DFT results

Task: estimate the GGA-PBE result for TaZrSi₄ (F222, no. 22).
Answer: volume per atom 15.6 Å^3/atom

Task: estimate the r²SCAN result for CsCl-type FeTi ((001) in-plane biaxial strain of +3.6%).
Answer: volume per atom 13.4 Å^3/atom
In the lab, unstrained FeTi (Pm-3m) shows a volume of 13.18 Å³/atom (diffraction).

Q: What does MACE-MPA-0+D3(BJ) (machine-learned potential) give for Li4TeSeO8 (Amm2) (+3% biaxial strain in the (001) plane, other dimensions held)?
A: The strain energy Es is 7.436 meV/atom and the average in-plane stress (tensile positive) is 3.153 GPa.

Task: estimate the LDA result for a 2D form of ordered In₀.₇₅Ga₀.₂₅Se₀.₇₅S₀.₂₅ (under an in-plane biaxial strain of +1.2%) (remark: doubtful).
Answer: distance from sulfur to the closest atom in its first coordination shell 2.332 angstrom

Q: What does CHGNet 0.3.0 (machine-learned potential) give for D022 Pd₃Ta (I4/mmm, no. 139)?
A: The volume per atom is 15.6 Å^3/atom.
Experimentally, Pd3Ta (I4/mmm) has a volume of 15.01 Å³/atom (diffraction).

Task: estimate the GGA-PBE result for a 2D form of tungsten(IV) telluride (uniaxial strain of -0.8% in the sheet plane, transverse to the shortest primitive vector).
Answer: ionization potential 4.69 eV

Q: What does GGA-PBE give for SnIn₂CdSb₄ (Cm, no. 8) ((001) in-plane biaxial strain of +1.5%) (remark: doubtful)?
A: The N(E) within ~0.2 eV of EF is 0.048 states/eV per atom.

Q: What does GLLB-SC give for zinc silicon nitride (R3m, no. 160) (at 6 GPa)?
A: The calculated energy band gap is 2.03 eV.

Q: What does MACE-MPA-0 (machine-learned potential) give for SnSi₂O₆ (C222, no. 21) (at 2.5 GPa)?
A: The volume per atom is 16.0 Å^3/atom.

Q: What does GGA-PBE give for TiPrO₃ (R3̄c, no. 167) ((0001) in-plane biaxial strain of +1%)?
A: The N(E) within ~0.2 eV of EF is 1.211 states/eV per atom, the degree of spin polarisation around EF is 73.03 %, the maximum atom-resolved spin moment is 2.179 μ_B, the strain energy Es is 2.296 meV/atom and the average in-plane stress (tensile positive) is 3.084 GPa.
Experimentally, unstrained TiPrO3 (phase not stated) has an ordered moment of 1.35 μB (for Pr, 7 K, neutron diffraction).

Task: estimate the GGA-PBEsol result for ordered AlSb₀.₂₅P₀.₂₅As₀.₅ (Pm, no. 6).
Answer: wavenumber of the lowest-lying optical phonon at the Brillouin zone centre (negative if imaginary) 52.56 cm-1

Q: What does PET-MAD-S 1.6 (machine-learned potential) give for ordered Mg₀.₅Zn₀.₅Se (Cm, no. 8) ((100) in-plane biaxial strain of +1.6%)?
A: The volume per atom is 25.0 Å^3/atom.

Task: estimate the PBE+D3(BJ) result for Sn₃NbS₈ (P6̄m2, no. 187) (in the unit cell of NbMo₃S₈).
Answer: N(E) within ~0.4 eV of EF 0.414 states/eV per atom

Task: estimate the vdW-DF result for sodium manganese(III) oxide (P1̄, no. 2).
Answer: net magnetization 0.00 μB per atom

Task: estimate the PBE+D3(BJ) result for antimony(III) sulfide (R3̄m, no. 166).
Answer: Voigt–Reuss–Hill shear modulus 25.42 GPa, isotropic Young's modulus in the Voigt–Reuss–Hill (VRH) scheme 62.49 GPa, single-crystal elastic constant C11 101.3 GPa, single-crystal elastic constant C12 28.48 GPa and single-crystal elastic constant C13 20.56 GPa

Q: What does PET-OMat-S (machine-learned potential) give for ordered Hf₀.₄Zr₀.₆C (R3̄m, no. 166) ((101̄0) in-plane biaxial strain of -1%)?
A: The strain energy Es is 3.885 meV/atom and the average in-plane stress (tensile positive) is -4.969 GPa.

Task: estimate the r²SCAN result for Fe₃AgCs₂F₁₂ (C2/m, no. 12).
Answer: maximum atom-resolved spin moment 4.270 μ_B

Q: What does HSE06 give for marcasite FeS2 (Pnnm)?
A: The calculated energy band gap is 2.17 eV.

Task: estimate the SevenNet-0 (machine-learned potential) result for tungsten monophosphide (I4₁md, no. 109) (uniaxially strained by +3% along [100]).
Answer: strain energy Es 2.872 meV/atom and uniaxial stress (tension positive) 2.066 GPa

Q: What does LDA give for CoSbO₄ (I4̄m2, no. 119) ((100) in-plane biaxial strain of +1.6%) (remark: doubtful)?
A: The net magnetization is 0.13 μB per atom.

Task: estimate the GGA-PBE result for NbWMoC3 (P3m1).
Answer: N(E) within ~0.4 eV of EF 0.379 states/eV per atom

Task: estimate the AM05 result for NbNO (I41md) (+1.5% biaxial strain in the (001) plane).
Answer: calculated minimum direct energy gap 1.302 eV
When NbNO (P21/c) is measured, the band gap is 2.1 eV (film).

Task: estimate the GGA-PBEsol result for B3 magnesium monosulfide.
Answer: volume per atom 22.5 Å^3/atom
In the lab, MgS (Fm-3m) shows a volume of 17.61 Å³/atom (diffraction).

Task: estimate the PET-OMat-S (machine-learned potential) result for CsCl-type ZnLa (Pm-3m).
Answer: Voigt–Reuss–Hill shear modulus 17.70 GPa, isotropic Young's modulus in the Voigt–Reuss–Hill (VRH) scheme 46.79 GPa, single-crystal elastic constant C11 52.81 GPa, single-crystal elastic constant C12 39.16 GPa, single-crystal elastic constant C44 32.79 GPa and Poisson's ratio (Hill) 0.322